DFT results

rutile RuO$_{2}$ / GGA-PBEsol / bulk modulus 284 GPa [experiment: bulk modulus = 270 GPa]
Li3Nb3TeO12 (P1) / r²SCAN / density 4.94 g/cm³ / energy above competing phases 11 meV/atom / cohesive energy 5.60 eV/atom
Mg$_{5}$SeS$_{4}$ (I4/mmm, tetragonal) / Kwant, on bands from HSE06 with spin-orbit coupling (remark: or more, for an indirect gap, without phonons) / tunnelling resistance at zero bias 5 log₁₀ of Ω cm²
SmLiS$_{2}$ (R-3m, rhombohedral) / r²SCAN / volume 21.5 Å³ per atom
delafossite FeCuO$_{2}$ (R-3m, rhombohedral), double counting: following, bands: pbesol, kelvin: 600 / PBEsol+DMFT at 600 K, paramagnetic / paramagnet's gap by DMFT 2.7 eV / paramagnet's largest lasting local moment along one axis by DMFT 4.74 μB / largest instantaneous local moment along one axis by DMFT 4.76 μB [experiment: FeCuO2 (R-3m): band gap = 1.15 eV (optical)]
Cr$_{2}$PbTeO$_{8}$ (Cmmm, orthorhombic) / r2SCAN+U / net magnetic moment 0.00 μB per atom
Hg5TeS4 (P3m1) / r2SCAN+rVV10 / transmittance of daylight through a film 10 nm thick 56 % / plasmonic quality −ε1/ε2 at 633 nm 0.00 / reflectance at 633 nm 27 % / contrast of the reflectance between polarisations at 633 nm 1 points
Sn$_{4}$Pd$_{6}$Sr (P-6m2, hexagonal) / GGA-PBEsol / calculated band gap 0.00 eV
Sc$_{5}$Si$_{2}$Bi$_{2}$ (Cmce, orthorhombic) / r²SCAN / shear modulus 45 GPa / Young's modulus 112 GPa
InSe$_{3}$ (P1, triclinic) / strained cells' levels (r2SCAN, without spin-orbit coupling) / electrons' deformation potential 1.2 eV
Au2SiS3 (P21/c) / r²SCAN / net magnetic moment 0.00 μB per atom
SrGeSe$_{2}$ (Pmc2$_{1}$, orthorhombic) / r2SCAN+rVV10 / net magnetic moment 0.00 μB per atom